Simulation summary

formula; symmetry; system; method; remark; result; observed
CsIO3; R3m; substitutional nitrogen on the oxygen site, substituted fraction x = 1/27; HSE06; -; "calculated gap between filled and empty levels 2.511 eV; net spin moment of the cell 1 μB; largest spin moment on one atom 0.587 μB"; -
Y2Sc2Ga3N7; Imm2; -; PBEsol; -; volume 11.4 Å³/atom; -
Ti2PtAu; P4/mmm; -; PBEsol; doubtful; mean Fermi velocity 3.269 10⁵ m/s; -
ordered GeSe0.5S0.5; -; sheet; LDA; -; ionization potential 4.53 eV; -
ordered AlTe0.5Se0.5; -; sheet; PBE; -; "calculated widest gap near the Fermi level 1.694 eV; calculated gap between filled and empty levels 1.694 eV"; -
Bi2Sb2Se2STe3; -; sheet; MACE-MPA-0+D3(BJ) (machine-learned potential); -; "highest zone-centre vibration of the computed cell 240.2 cm⁻¹; energy of mixing from Bi2Sb2Se3Te3 and Bi2Sb2S3Te3 as such sheets -1.606 meV/atom"; -
TaVTe5Se3; P1; -; PBE; -; "density of states within about 0.4 eV of the Fermi level 0.338 states/eV per atom; spin polarisation near the Fermi level -3.36 %; largest spin moment on one atom 0.638 μB; energy of mixing from TaVTe8 and TaVSe8 in the P422 structure -5.329 meV/atom"; -
BaGaBO3H2; P63/m; substitutional germanium on the boron site, 16.7% Ge substitution; PBEsol; -; "net spin moment of the cell 1 μB; largest spin moment on one atom 0.192 μB"; -
SnSi2Ge3; I-4m2; -; SevenNet-0 (machine-learned potential); -; volume 24.1 Å³/atom; -
GeO2; -; (001) film, about 7 Å thick; PBEsol; -; "lattice constant a 6.272 Å; lattice constant b 6.272 Å; mean distance to the nearest neighbour 1.833 Å; height between the outermost atoms 6.103 Å"; -
ordered In0.25Al0.75N; P3m1; (11-20)-oriented surface, 6.4-Å-thick slab; PBEsol; -; electron affinity 4.00 eV; -
Li2MnF4; Cmmm; neutral Mn-on-Li antisite, 28-atom cell, from the pure elements; PBEsol; -; formation energy 4.84 eV; -
Ir; -; -; PBEsol; -; volume 14.0 Å³/atom; volume = 14.15 Å³/atom (diffraction)
CaZrGa2Pb2; Amm2; -; PBE; -; formation energy -0.24 eV/atom; -
ordered AgI0.25Br0.75; Pm-3m; -; PBE0@PBE; -; calculated band gap 2.38 eV; AgI0.25Br0.75 (alloy, Fm-3m): band gap = 2.45 eV (4.2 K, analysis of the indirect optical absorption edge)
Zn2Al3; C2/m; (001)-oriented surface, 17.9-Å-thick slab; SevenNet-0 (machine-learned potential); -; surface energy 0.51 J/m2; -